Simulation summary

α-quartz beryllium fluoride | PBEsol | volume per atom 11.3 Å³ per atom; vs experimental value: volume = 11.21 Å³/atom (100 K, diffraction)
Tb₂HfB₆ in P6/mmm | PBE | volume per atom 11.4 Å³ per atom